Calculated properties

GGA-PBEsol gives Cs$_{2}$MoO$_{2}$S$_{2}$ (C2/c) a volume of 28 Å³/atom.

r2SCAN+D3(BJ) gives H$_{3}$OBr (R3m) a volume of 13 Å³/atom.

optB86b-vdW predicts that Rh$_{3}$CuAl$_{2}$ (P4/mmm) has a volume of 13 Å³/atom.

rev-vdW-DF2 gives Sr$_{3}$Ca$_{3}$PbS$_{8}$ (R$\bar{3}$m) a volume of 27 Å³/atom.

vdW-DF3-opt1 predicts that BaMgO$_{2}$ (P4/nmm) has a volume of 15 Å³/atom.

rigid-ion Morse (force field) gives Ti$_{2}$SnO$_{6}$ (Ima2) a volume of 17 Å³/atom.

GGA-PBEsol predicts that Lu$_{4}$Te$_{3}$SeS$_{3}$ (C2) has a volume of 26 Å³/atom.

r2SCAN+rVV10 predicts that ordered Ba$_{0.5}$Sr$_{0.5}$SnN$_{2}$ (I$\bar{4}$) (-1% uniaxial strain along [110]) has a volume of 18 Å³/atom.

r²SCAN predicts that Sr$_{2}$AuAs (R$\bar{3}$m) has a volume of 33 Å³/atom.

WC gives ordered Mg$_{0.5}$Hg$_{0.5}$O (R$\bar{3}$m) a volume of 13 Å³/atom.

r²SCAN predicts that ordered Hg$_{0.6}$Zn$_{0.4}$S$_{0.2}$Te$_{0.8}$ (Cm) has a volume of 30 Å³/atom.

r2SCAN+D3(BJ) predicts that ordered Zr$_{0.5}$Ti$_{0.5}$S$_{2}$ (P$\bar{3}$m1) (-1.5% biaxial strain in the (0001) plane) has a volume of 20 Å³/atom.

GGA-PBEsol predicts that AgInGeO$_{4}$ (I$\bar{4}$) has a volume of 16 Å³/atom.

SevenNet-0 (machine-learned potential) predicts that Ga$_{4}$NAs$_{3}$ (Amm2) has a volume of 21 Å³/atom.

HSE predicts that In (indium metal) (Pm$\bar{3}$n) has a volume of 27 Å³/atom. When In (I4/mmm) is measured, the volume is 26.02 Å³/atom (diffraction).

r²SCAN predicts that AuRhO$_{2}$ (R$\bar{3}$m) has a volume of 13 Å³/atom.

r²SCAN gives PbHfO$_{3}$ (lead hafnium oxide) (R3m) (-0.75% biaxial strain in the (0001) plane) a volume of 14 Å³/atom. Experiment gives unstrained PbHfO3 (Pbam) a volume of 14.10 Å³/atom (100 K, diffraction).

r²SCAN gives LiSe (Cmce) (remark: doubtful: it relaxed to a cell whose proportions differ from the given one's by over 8%) a volume of 20 Å³/atom.

r²SCAN gives Ca$_{2}$OS (R$\bar{3}$m) a volume of 18 Å³/atom.

SevenNet-0 (machine-learned potential) gives AcCuOTe (P4/nmm) a volume of 22 Å³/atom.

GGA-PBEsol gives SrAl$_{3}$Si (I4mm) a volume of 21 Å³/atom.

DFT-LDA predicts that Ba2NbS2Se2 (I4/mmm) has a volume of 26 Å³/atom.

MACE-MPA-0 (machine-learned potential) gives Ba$_{2}$AgCu (R3m) (-2% biaxial strain in the (11-20) plane) a volume of 39 Å³/atom.

PET-OMat-S+D3(BJ) (machine-learned potential) predicts that Hf$_{2}$ZrS$_{2}$Se$_{4}$ (C2/m) has a volume of 23 Å³/atom.

PET-OMat-S (machine-learned potential) gives IrRhPt$_{4}$Al$_{6}$ (I4/mmm) a volume of 15 Å³/atom.

r2SCAN+rVV10 predicts that Bi$_{3}$AsSe$_{3}$Te$_{3}$ (R3m) has a volume of 30 Å³/atom.

HSE predicts that Na$_{2}$TeBr$_{4}$I$_{2}$ (I4/m) has a volume of 38 Å³/atom.

HSE predicts that ordered Sn$_{0.375}$Ge$_{0.625}$ (Amm2) has a volume of 27 Å³/atom.

rVV10 gives Ge2S3 (R-3) (-2% uniaxial strain along [0001]) a volume of 21 Å³/atom.

GGA-PBEsol predicts that LaPd$_{2}$Cd (R$\bar{3}$m) has a volume of 21 Å³/atom.

HSE gives NaAu2Cl3 (I4/mmm) (remark: doubtful: it relaxed to a cell whose proportions differ from the given one's by over 8%) a volume of 29 Å³/atom.

HSE gives Cu2HgZrSe2Te2 (Fmm2) (-1% biaxial strain in the (100) plane) a volume of 27 Å³/atom.